First-principles data

| Formula | Symmetry | System | Theory | Calculated E_gap [eV] | observed |
|---|---|---|---|---|---|
| Mg2Zn3Se2Te3 | R3m | - | hybrid DFT (HSE06) | 1.58 | - |
| SnSTe | P21/m | (010) plane strained biaxially by +2% | r2SCAN+D3(BJ)-ATM | 0.00 | - |
| Si3Ge3N8 | R3 | +3% uniaxial deformation along [0001] | DFT-PBEsol | 2.60 | - |
| YNbO4 | P21/c | -0.5% biaxial strain in the (100) plane | HSE06@PBE | 4.14 | unstrained YNbO4 (monoclinic fergusonite, C2/c): band gap 4.55 eV (powder, UV-vis diffuse reflectance) |
| Pt2Ge | Pnma | - | LDA (VWN) | 0.00 | - |
| HfNi2Si2 | I4/mmm | (001) plane strained biaxially by -1.6% | DFT-PBEsol | 0.00 | - |
| TlGaBi2 | P4/mmm | - | DFT (r2SCAN) | 0.00 | - |
| W3MoSe5Te3 | P3m1 | - | HSE06@PBE | 1.10 | - |
| V4NbC5 | I4/mmm | using the Ta4NbC5 cell parameters | PW91 | 0.00 | - |
| scotlandite (lead sulphite) | - | (010) plane strained biaxially by +0.75% | DFT-PBE | 3.30 | - |
| Hf3Zr4Sn | Pmm2 | uniaxial strain ∥ [001]: +4.5%, transverse dimensions constant | DFT-PBE | 0.00 | - |
| phenacite-type trigermanium tetranitride | - | - | DFT-PBE | 1.87 | - |
| In3GaTe4 | I422 | - | MS2 | 0.19 | - |
| CaCdZnS3 | P3m1 | (0001) plane strained biaxially by -1% | hybrid DFT (HSE06) | 2.41 | - |
| rhombohedral Ba2BiTaO6 | - | - | HSEsol | 3.52 | Ba2BiTaO6 (R-3): band gap 3.2 eV (film, 40 nm, optical absorption) |
| tin(IV) oxide | R32 | - | GLLB-SC | 4.82 | SnO2 (rutile, P42/mnm): band gap 3.7 eV (0 K) |